{"compound": "Co2FeAl", "space_group": "Fm-3m", "system": "-3.6% uniaxial strain along [001]", "expt.": "CoFe0.5Al0.5 (Pm-3m): ordered moment = 2.68 μB (film, 10 nm, for Fe, 300 K, XMCD sum rules)", "method": "DFT-r2SCAN", "density of states within about 0.2 eV of the Fermi level [states/eV per atom]": 0.274, "mean Fermi velocity [10⁵ m/s]": 6.045, "spin polarisation near the Fermi level [%]": 36.35, "largest spin moment on one atom [μB]": 2.935, "energy relative to the unstrained cell [meV/atom]": 9.904, "uniaxial stress, positive in tension [GPa]": -8.321}
{"compound": "TiCrNiAl", "space_group": "F-43m", "system": "ε_[001] = +1.2%, uniaxial", "method": "MACE-MPA-0 (machine-learned potential)", "remark": "without LO-TO splitting", "highest zone-center phonon frequency [cm-1]": 300}
{"compound": "Tl4AsBi3", "space_group": "P-43m", "method": "HISS", "remark": "without LO-TO splitting", "highest zone-center phonon frequency [cm-1]": 166}
{"compound": "ordered BaZr0.5Ti0.5O3", "space_group": "Fm-3m", "method": "DFT-PBEsol", "lowest optical phonon at the zone centre (negative if imaginary) [cm⁻¹]": 111.9, "mean electronic relative permittivity": 5.670, "long-wavelength refractive index (mean over directions)": 2.381, "birefringence (extraordinary less ordinary index)": 0.000}